DFT results

Formula & Symmetry & System & Theory & Result & experimental value \\
\hline
cubic scandium nitride & - & - & PW91 & cell volume per atom 12 Å³/atom & volume 10.94 Å³/atom (diffraction) \\
ordered In$_{0.75}$Ga$_{0.25}$N & Pm$\bar{3}$m & - & DFT (PBE) & cell volume per atom 12 Å³/atom & - \\
ordered WS$_{0.25}$Se$_{1.75}$ & Cm & under uniaxial strain of -1.5% in the [100] direction & PBE+D3(BJ) & cell volume per atom 19 Å³/atom & - \\
C6 Si5 Sn1 & P3m1 & +2.25% (0001) biaxial strain & HSE03 & calculated VBM–CBM gap 1.5 eV & - \\
MoReS2Se2 & P-6m2 & +1% uniaxial strain along [1-100], other dimensions held & PBE+D3(BJ) & density of states N(E) averaged over approximately E$_F$ ± 0.2 eV 0.414 states/eV per atom; strain energy 0.882 meV per atom; σ$_{uniaxial}$ (tensile > 0) 1.714 GPa & - \\
cubic BaMoO$_3$ & - & - & DFT (PBE) & incompressibility 175 GPa & - \\
In & P63/mmc & - & r2SCAN meta-GGA & density of states N(E) averaged over approximately E$_F$ ± 0.2 eV 0.453 states/eV per atom; average electron speed at the Fermi level 12.04 10⁵ m/s & - \\
Mg2Cd2SeTe3 & Cm & +1.6% uniaxial strain along [001] & r2SCAN meta-GGA & longest Se bond length in the first coordination shell 2.713 Å; average strain perpendicular to the loading direction -0.527 % & - \\